C₁₆H₆S₆ (C2/c) | r2SCAN+D3(BJ) | unit-cell edge length a: 33.45 Å | length of lattice vector b: 3.869 Å | length of lattice vector c: 11.07 Å | density: 1.845 g cm⁻³ | mean distance to the closest neighbouring atom: 1.331 Å | conventional-cell β: 101.0 degrees; vs experiment: a = 33.689, b = 3.883, c = 11.105 Å (160 K, X-ray diffraction, on the paper's own axes)
Mg₂Cd₂Zn₃S₇ (Cm) | DFT (r2SCAN) | unit-cell edge length a: 28.38 Å | length of lattice vector b: 3.947 Å | length of lattice vector c: 5.599 Å | density: 3.748 g cm⁻³ | mean distance to the closest neighbouring atom: 2.379 Å | conventional-cell β: 101.3 degrees
BiSb₃S₃ (R-3m), under biaxial strain of +2% in the (0001) plane | r2SCAN+D3(BJ) | unit-cell edge length a: 4.143 Å | length of lattice vector c: 76.88 Å | density: 5.844 g cm⁻³ | mean distance to the closest neighbouring atom: 2.798 Å | distance from sulfur to the closest atom in its first coordination shell: 2.732 Å | longest S bond length in the first coordination shell: 3.006 Å
PtNb₂S₆ (C2/m), at p = 2 GPa | r2SCAN+rVV10 | unit-cell edge length a: 11.53 Å | length of lattice vector b: 3.258 Å | length of lattice vector c: 9.788 Å | density: 5.698 g cm⁻³ | mean distance to the closest neighbouring atom: 2.394 Å | average distance from the S site to its 3 nearest neighbors: 2.461 Å
Co₂PdNi₆ (C2/m) | DFT (r2SCAN) | unit-cell edge length a: 7.932 Å | length of lattice vector b: 3.519 Å | length of lattice vector c: 7.537 Å | density: 9.573 g cm⁻³ | mean distance to the closest neighbouring atom: 2.447 Å | conventional-cell β: 108.1 degrees
2H delafossite AgAlO₂ | hybrid DFT (HSE06) | unit-cell edge length a: 2.889 Å | length of lattice vector c: 12.22 Å | density: 6.276 g cm⁻³ | mean distance to the closest neighbouring atom: 1.966 Å | distance from aluminum to the closest atom in its first coordination shell: 1.921 Å | longest Al bond length in the first coordination shell: 1.921 Å; vs experiment: a = 2.896, c = 12.219 Å (structure determination)
BClBrI (P2₁/m), under biaxial strain of +0.5% in the (010) plane | HSE06+D3 | unit-cell edge length a: 6.749 Å | length of lattice vector b: 7.344 Å | length of lattice vector c: 6.785 Å | density: 2.842 g cm⁻³ | mean distance to the closest neighbouring atom: 1.867 Å | distance from chlorine to the closest atom in its first coordination shell: 1.728 Å
InYAl₂N₄ (P3m1), under biaxial strain of +1.5% in the (0001) plane | DFT (PBEsol) | unit-cell edge length a: 3.421 Å | length of lattice vector c: 10.78 Å | density: 4.767 g cm⁻³ | mean distance to the closest neighbouring atom: 1.989 Å | distance from yttrium to the closest atom in its first coordination shell: 2.140 Å | longest Y bond length in the first coordination shell: 2.289 Å
Cs₂YScSe₄ (P-3m1) | hybrid DFT (HSE06) | unit-cell edge length a: 4.146 Å | length of lattice vector c: 16.55 Å | density: 4.822 g cm⁻³ | mean distance to the closest neighbouring atom: 3.009 Å | distance from scandium to the closest atom in its first coordination shell: 2.783 Å | longest Sc bond length in the first coordination shell: 2.783 Å
PtNi₂In₄ (R-3m) | DFT (r2SCAN) | unit-cell edge length a: 4.158 Å | length of lattice vector c: 27.05 Å | density: 9.492 g cm⁻³ | mean distance to the closest neighbouring atom: 2.628 Å | distance from platinum to the closest atom in its first coordination shell: 2.595 Å | longest Pt bond length in the first coordination shell: 2.771 Å
LiLu₂NbO₆ (P2₁/c), under biaxial strain of +1.6% in the (010) plane | hybrid DFT (HSE06) | unit-cell edge length a: 5.339 Å | length of lattice vector b: 5.454 Å | length of lattice vector c: 9.585 Å | density: 7.577 g cm⁻³ | mean distance to the closest neighbouring atom: 2.025 Å | distance from lutetium to the closest atom in its first coordination shell: 2.179 Å
Tl₂AsBi (I-42d) | DFT (r2SCAN) | unit-cell edge length a: 6.607 Å | length of lattice vector c: 13.06 Å | density: 8.071 g cm⁻³ | mean distance to the closest neighbouring atom: 2.795 Å
NiFe₂Se₄ (C2/m), under biaxial strain of -0.75% in the (001) plane | DFT (r2SCAN) | unit-cell edge length a: 12.86 Å | length of lattice vector b: 3.479 Å | ε_zz (z normal to the (001) plane): 0.379 %; vs experiment: NiFe2Se4 (C2/m): b = 3.54 Å (X-ray diffraction, on the paper's own axes)
TiTa₃Co₇Cu (P3m1) | DFT (PBEsol) | unit-cell edge length a: 4.721 Å | length of lattice vector c: 7.589 Å | density: 12.09 g cm⁻³ | mean distance to the closest neighbouring atom: 2.462 Å
Ga₅Al₃TeSe₇ (P3m1), under biaxial strain of -0.75% in the (0001) plane | HSE06+D3 | unit-cell edge length a: 3.764 Å | length of lattice vector c: 33.34 Å | density: 4.505 g cm⁻³ | mean distance to the closest neighbouring atom: 2.462 Å | distance from tellurium to the closest atom in its first coordination shell: 2.588 Å | longest Te bond length in the first coordination shell: 2.588 Å
PtCuPTe₂ (Cmc2₁), under biaxial strain of +2% in the (100) plane | DFT (r2SCAN) | unit-cell edge length a: 3.918 Å | length of lattice vector b: 17.68 Å | length of lattice vector c: 6.377 Å | density: 8.190 g cm⁻³ | mean distance to the closest neighbouring atom: 2.498 Å | distance from tellurium to the closest atom in its first coordination shell: 2.513 Å
PdAgSn (P4mm), at 4 GPa | DFT (r2SCAN) | unit-cell edge length a: 3.381 Å | length of lattice vector c: 9.270 Å | density: 10.44 g cm⁻³ | mean distance to the closest neighbouring atom: 2.792 Å | mean distance between the Ag site and its first-shell neighbors: 2.945 Å
BaPt₂As (I-42d) | DFT (r2SCAN) | unit-cell edge length a: 5.230 Å | length of lattice vector c: 16.17 Å | density: 9.048 g cm⁻³ | mean distance to the closest neighbouring atom: 2.679 Å
Y₃Ni₂CuAl₃ (P-62m) | DFT (r2SCAN) | unit-cell edge length a: 7.026 Å | length of lattice vector c: 3.854 Å | density: 5.327 g cm⁻³ | mean distance to the closest neighbouring atom: 2.695 Å
GdH₃ (P6₃/mmc) | DFT (PBEsol) | unit-cell edge length a: 3.680 Å | length of lattice vector c: 6.579 Å | density: 6.897 g cm⁻³ | mean distance to the closest neighbouring atom: 2.074 Å | distance from hydrogen to the closest atom in its first coordination shell: 2.023 Å | longest H bond length in the first coordination shell: 2.474 Å; vs experiment: a = 3.73, c = 6.71 Å (LaF3 type (tysonite)); GdH3 (P-3c1): density = 6.57 g/cm³
IrCu₈ (I4/mmm) | DFT (r2SCAN) | unit-cell edge length a: 7.634 Å | length of lattice vector c: 3.662 Å | density: 10.90 g cm⁻³ | mean distance to the closest neighbouring atom: 2.517 Å
CeMnFeGe2 (I-4m2) | DFT (PBEsol) | unit-cell edge length a: 3.958 Å | length of lattice vector c: 10.39 Å | density: 8.079 g cm⁻³ | mean distance to the closest neighbouring atom: 2.512 Å
Ba2ScAgO4 (P4/mmm) | hybrid DFT (HSE06) | unit-cell edge length a: 4.122 Å | length of lattice vector c: 8.433 Å | density: 5.695 g cm⁻³ | mean distance to the closest neighbouring atom: 2.220 Å
MgTlO₆Br (P312) | DFT (r2SCAN) | unit-cell edge length a: 5.071 Å | length of lattice vector c: 4.668 Å | density: 6.463 g cm⁻³ | mean distance to the closest neighbouring atom: 1.879 Å
Cr₂Co₃Cu (P4/mmm) | DFT (PBEsol) | unit-cell edge length a: 2.466 Å | length of lattice vector c: 10.39 Å | density: 9.050 g cm⁻³ | mean distance to the closest neighbouring atom: 2.425 Å
C₄H₅IN₂O (P-1) | r2SCAN+D3(BJ) | unit-cell edge length a: 6.289 Å | length of lattice vector b: 7.335 Å | length of lattice vector c: 7.492 Å | density: 2.416 g cm⁻³ | mean distance to the closest neighbouring atom: 1.242 Å | distance from iodine to the closest atom in its first coordination shell: 2.058 Å; vs experiment: a = 6.526, b = 7.349, c = 7.64 Å (single crystal, 293 K, single-crystal diffraction, on the paper's own axes)
CoVO₄ (Cmmm), under biaxial strain of -1% in the (100) plane | DFT (r2SCAN) | unit-cell edge length a: 6.191 Å | length of lattice vector b: 6.184 Å | length of lattice vector c: 2.800 Å | density: 5.386 g cm⁻³ | mean distance to the closest neighbouring atom: 1.861 Å | distance from oxygen to the closest atom in its first coordination shell: 1.858 Å
N-Nb2O5 (C2/m), -2.4% biaxial strain in the (001) plane | hybrid DFT (HSE06) | unit-cell edge length a: 27.96 Å | length of lattice vector b: 3.694 Å | length of lattice vector c: 17.66 Å | density: 4.682 g cm⁻³ | mean distance to the closest neighbouring atom: 1.833 Å | distance from oxygen to the closest atom in its first coordination shell: 1.732 Å; vs experiment: unstrained Nb2O5 (phase not stated): density = 4.47 g/cm³ (given as specific gravity)
wurtzite InP (P63mc) | hybrid DFT (HSE06) | unit-cell edge length a: 4.165 Å | length of lattice vector c: 6.830 Å | density: 4.719 g cm⁻³ | mean distance to the closest neighbouring atom: 2.552 Å | distance from phosphorus to the closest atom in its first coordination shell: 2.552 Å | longest P bond length in the first coordination shell: 2.560 Å; vs experiment: InP (P63mc): a = 4.142, c = 6.801 Å (nanostructure, X-ray diffraction); InP (cubic -43m, F-43m): density = 4787 kg/m³
C5H2BrI2N (P21/c) | rVV10 | unit-cell edge length a: 6.890 Å | length of lattice vector b: 12.14 Å | length of lattice vector c: 11.71 Å | density: 3.435 g cm⁻³ | mean distance to the closest neighbouring atom: 1.461 Å | conventional-cell β: 126.0 degrees
S (C2/c), at p = 8 GPa | HSE06+D3 | unit-cell edge length a: 12.12 Å | length of lattice vector b: 9.125 Å | length of lattice vector c: 7.274 Å | density: 2.777 g cm⁻³ | mean distance to the closest neighbouring atom: 2.003 Å | distance from sulfur to the closest atom in its first coordination shell: 1.983 Å; vs experiment: S (orthorhombic, Fddd) at ambient pressure: density = 2.1 g/cm³
MoSiGe (P3212), +0.75% biaxial strain in the (11-20) plane | DFT (r2SCAN) | unit-cell edge length a: 4.717 Å | length of lattice vector c: 6.730 Å | density: 7.599 g cm⁻³ | mean distance to the closest neighbouring atom: 2.615 Å | distance from germanium to the closest atom in its first coordination shell: 2.613 Å | longest Ge bond length in the first coordination shell: 2.767 Å